DFT results

r2SCAN+D4 predicts that As3POS5 [Cm] has a volume of 25.1 Å³ per atom.
r²SCAN predicts that rhombohedral Co3LiS8 [R-3] has a volume of 14.6 Å³ per atom.
r2SCAN+rVV10 predicts that orthorhombic O5TaU [P222_1] has a volume of 14.0 Å³ per atom.
r2SCAN+U gives Cs6FeMo2O10 [P-1] a volume of 26.6 Å³ per atom.
r²SCAN predicts that BaPtS [P213] has a volume of 23.9 Å³ per atom.
PBE predicts that tetragonal La5Sn3 [I4/mcm] has a volume of 32.7 Å³ per atom.
r²SCAN gives cubic MoO3 [Pm-3m] a volume of 13.6 Å³ per atom. In experiments on MoO3 (Pnma), the volume is 12.68 Å³/atom (293 K, diffraction).
PBE gives FeBr3 [R-3] a volume of 32.5 Å³ per atom.